Within r²SCAN+rVV10, rhombohedral NbAsS$_{2}$ (R$\bar{3}$m) is found to have an E$_{f}$ of -0.90 eV atom⁻¹.
monoclinic ThK$_{2}$S$_{3}$ (C2/m) was studied in r²SCAN+rVV10, where its E$_{f}$ equals -1.99 eV atom⁻¹.
Within HSE06 with charge correction, and PBE+U band edges corrected to HSE06, P in AlN is found to have a trap energy E$_{T}$ − E$_{V}$ of 0.9310 eV.
Within r2SCAN meta-GGA, TmOF (R-3m) is found to have a mass density of 9.13 g cm⁻³ and a ΔE vs. competing phases of 10 meV per atom. Experimentally, TmOF (phase not stated) has a density of 8.93 g/cm³.
rhombohedral Gd$_{2}$CBr (R$\bar{3}$m) was studied in the Hubbard-I limit (on PBEsol, with multiplets scaled to measurement), where its valency of the f-element ion within the Hubbard-I approximation equals 3 and its VB → f electron transfer energy in the Hubbard-I limit equals 5.3 eV.
Within r²SCAN+rVV10, monoclinic AuLaC (C2/m) is found to have an average volume per atom of 21.8 Å^3/atom.
Within B3LYP-D3(BJ) saddle energies with OrbMol vibrations in transition-state theory, (dimethylamino)dimethylgermane at 350 °C is found to have a decimal logarithm of the selectivity in favour of oxide of 7.33.
trigonal Nb$_{2}$CBi$_{2}$ (P$\bar{3}$m1) was studied in r2SCAN meta-GGA, where its E$_{f}$ equals -0.32 eV atom⁻¹.
Within r²SCAN with spin-orbit coupling, monoclinic GeO (P2$_{1}$/c) is found to have an E$_{inv}$ (r2SCAN, negative for inverted bands) of 2.37 eV.
trigonal Sc$_{2}$CF$_{2}$ (P$\bar{3}$m1) was studied in r2SCAN meta-GGA, where its E$_{f}$ equals -2.70 eV atom⁻¹.
tetragonal BeAcGe (I4$_{1}$md) was studied in r2SCAN meta-GGA, where its mass density equals 7.45 g cm⁻³, its ΔE vs. competing phases equals 20 meV per atom, its E$_{coh}$ per atom equals 4.27 eV atom⁻¹ and its total DOS at the Fermi energy equals 0.42 per eV per atom.
hexagonal CuSrSi (P6$_{3}$/mmc) was studied in r²SCAN+rVV10, where its net magnetic moment μ equals 0.00 μ_B/atom.
Within DFT-LDA, TbCo2Ge2 (I4/mmm) is found to have a mass density of 9.45 g cm⁻³ and a total DOS at the Fermi energy of 0.60 per eV per atom.
Within VASP (PBE+U), Sr in 6 nm of Ga17In19N36 is found to have a trap energy E$_{T}$ − E$_{V}$ of 0.7611 eV.
Within learned potential, on a structure that it relaxed and DFT didn't, a (100) slab of tetragonal Ir$_{2}$LaAs$_{2}$ (P4/nmm) is found to have a MLIP adsorption energy E$_{ads}$ of C at the MLIP-relaxed geometry of 2.57 eV, an E$_{ads}$(CH$_{3}$) from MLIP relaxation of 0.11 eV and a ΔE$_{ads}$(C) − ΔE$_{ads}$(CH$_{3}$) (MLIP energies, MLIP-relaxed geometry) of 2.46 eV.
InZrF7 (P21) was studied in r²SCAN+rVV10, where its energy separation to the next band at the valence band maximum equals 0.10 eV, its minimum interband spacing to the next-higher band over near-edge electron states equals 0.00 eV, its closest approach in energy of the top valence band to the next lower band around the VBM equals 0.00 eV, its energy separation between the CBM and the opposite-spin conduction band edge equals 0.00 eV and its energy separation between the VBM and the opposite-spin valence band edge equals 0.00 eV.
NbIO6 (R-3) was studied in r²SCAN+rVV10, where its average volume per atom equals 12.1 Å^3/atom.
NaCuZnS2 (P3m1) was studied in r2SCAN meta-GGA, where its mass density equals 3.95 g cm⁻³, its ΔE vs. competing phases equals 25 meV per atom and its E$_{coh}$ per atom equals 3.33 eV atom⁻¹.
Within r²SCAN+rVV10, a (100) slab of cubic PaRbO$_{3}$ (Pm$\bar{3}$m) (a different cut) (remark: may be polar) is found to have an E$_{surf}$ of 1.53 J m⁻².
Within r2SCAN meta-GGA, rhombohedral MgSiF$_{6}$ (R$\bar{3}$) is found to have a mass density of 3.08 g cm⁻³, a ΔE vs. competing phases of -60 meV per atom and an E$_{coh}$ per atom of 5.07 eV atom⁻¹.
rhombohedral ordered Ga$_{0.5}$Al$_{1.5}$O$_{3}$ (R3) was studied in r2SCAN meta-GGA, where its bulk modulus K equals 251 GPa.
Within r2SCAN meta-GGA, Y2ThGe2 (P4/mbm) is found to have an average volume per atom of 25.5 Å^3/atom.
Within r2SCAN meta-GGA, the (102) surface of LiBaPt (Pnma) is found to have a WF of 2.45 eV.
Within HSE06 hybrid DFT, orthorhombic AlNaK$_{2}$O$_{3}$ (Cmme) is found to have a calculated minimum direct band gap of 4.90 eV.
Within band alignment (HSE06, as a correction to r²SCAN+rVV10), a (100) slab of orthorhombic InYF$_{6}$ (Pmn2$_{1}$) is found to have a HSE06 min(CBO, VBO) vs. GaAs of -0.07 eV, a HSE06 conduction band offset relative to GaAs for the most stable surface of -0.07 eV and a hole barrier height Φ$_{h}$ from GaAs (HSE06, most stable facet) of 5.76 eV.
the Si(001) surface with an additional 3 Cl, 1 P and 1 Si atoms (configuration 082105) was studied in our DFT code (PBEsol), where its energy relative to the starting structure equals -1.78 eV.
Within r2SCAN meta-GGA, orthorhombic CdPd$_{2}$Sr$_{2}$ (Immm) is found to have a mass density of 6.54 g cm⁻³, a ΔE vs. competing phases of -6 meV per atom, an E$_{coh}$ per atom of 3.18 eV atom⁻¹ and a total DOS at the Fermi energy of 0.45 per eV per atom.
Within DD-r²SCANH with spin-orbit coupling, tetragonal Ba(OH)Br·2H$_{2}$O (P4/nmm) is found to have a calculated bandgap energy of 7.89 eV.
alpha-LiNH$_{2}$ (I$\bar{4}$) was studied in r²SCAN+rVV10, where its calculated minimum direct band gap equals 4.09 eV.
rhombohedral RuLa$_{2}$LiAs (R3m) was studied in r2SCAN meta-GGA, where its mass density equals 6.37 g cm⁻³, its ΔE vs. competing phases equals 253 meV per atom, its E$_{coh}$ per atom equals 4.31 eV atom⁻¹ and its total DOS at the Fermi energy equals 0.05 per eV per atom.
monoclinic NbCuLa$_{2}$O$_{6}$ (P2$_{1}$/c) was studied in an optimally tuned hybrid with spin-orbit coupling, where its calculated bandgap energy equals 3.28 eV.
Within VASP (PBEsol with hybrid band edges), SnO$_{2}$ containing 10^17 Al atoms/cm³, grown at 1100 °C and anion richness 1 (0 = anion-poor, 1 = anion-rich) is found to have an acceptor ionization energy E$_{A}$ of 1.02 eV.